DFT results

Ta4AlGe [I422]
functional: DFT-PBEsol
volume: 16.6 Å³ per atom

tetragonal TaW<sub>2</sub>Mo<sub>2</sub> [I4/mmm]
functional: DFT-PBEsol
volume: 15.9 Å³ per atom

tetragonal ScAu<sub>4</sub> [I4/m]
functional: MACE-MPA-0 (machine-learned potential)
volume: 18.2 Å³ per atom

tetragonal HfRhPtAl [I-4m2]
functional: DFT-r2SCAN
volume: 15.7 Å³ per atom

cubic MgK<sub>2</sub>ZnH<sub>6</sub> [Fm-3m]
functional: DFT-r2SCAN
volume: 11.9 Å³ per atom

tetragonal RuAl<sub>2</sub> [I4/mmm]
functional: DFT-PBEsol
volume: 13.7 Å³ per atom

tetragonal Mg<sub>2</sub>ScNi<sub>3</sub> [P4/mmm]
functional: DFT-HSE06
volume: 14.5 Å³ per atom

trigonal Sn<sub>7</sub>Ge<sub>3</sub>PbSi [P3m1], P = 4.5 GPa
functional: PBEsol+D3
volume: 28.1 Å³ per atom

orthorhombic ordered Hf<sub>0.75</sub>Zr<sub>0.25</sub>N [Pmmm]
functional: DFT-PBEsol
volume: 11.5 Å³ per atom

hexagonal PdSn [P6<sub>3</sub>/mmc]
functional: BLYP
volume: 22.5 Å³ per atom
observed: PdSn (Pnma): volume 18.74 Å³/atom (diffraction)

tetragonal TiNb<sub>5</sub>Sb<sub>2</sub> [P-4m2]
functional: HSEsol
volume: 17.6 Å³ per atom

zinc-blende BAs
functional: BEEF-vdW
volume: 14.1 Å³ per atom
observed: volume 13.63 Å³/atom (diffraction)